Computed values

At the LDA level, the manganese iron boride MnFe3B4 (space group Pm, no. 6) (-1% biaxial strain parallel to (001)) shows a magnetic moment of 0.66 μ_B/atom.

At the PBE level, the gallium aluminum phosphide GaAlP2 (space group P-4m2, no. 115) shows a stiffness matrix element C33 of 120.6 GPa and a stiffness matrix element C44 of 60.25 GPa.

At the PBE+D3(BJ) level, AlAsS2Se2 (space group P-4, no. 81) ([110] axis strained by +2%, remaining dimensions unchanged) shows a strain-induced change in total energy of 0.877 meV per atom and a longitudinal stress in uniaxial tension (+) or compression (−) of 0.615 GPa.

According to optB88-vdW, the sodium niobium selenide NaNbSe2 (space group P63/mmc, no. 194) has a stiffness matrix element C33 of 111.1 GPa and a stiffness matrix element C44 of 41.80 GPa.

At the SCAN level, SRO (SrRuO3) (space group Imma, no. 74) shows a calculated VBM–CBM gap of 0.00 eV. Experiment gives SrRuO3 (Pnma) a band gap of 0 eV (a metal, no gap).

At the PBE0@PBE level, the potassium tantalum oxide K3TaO8 (space group I-42m, no. 121) shows a calculated VBM–CBM gap of 6.32 eV.

At the MACE-MPA-0 (machine-learned potential) level, the tungsten molybdenum oxide WMoO6 (space group P4mm, no. 99) (uniaxial strain ε = +1.6% along [100]) (remark: without LO-TO splitting) shows a highest Γ-point phonon frequency of 949 cm-1.

At the PBE+D3(BJ) level, the zirconium platinum sulfide ZrPtS4 (space group P2/m, no. 10) shows an average volume per atom of 19.7 Å3/atom.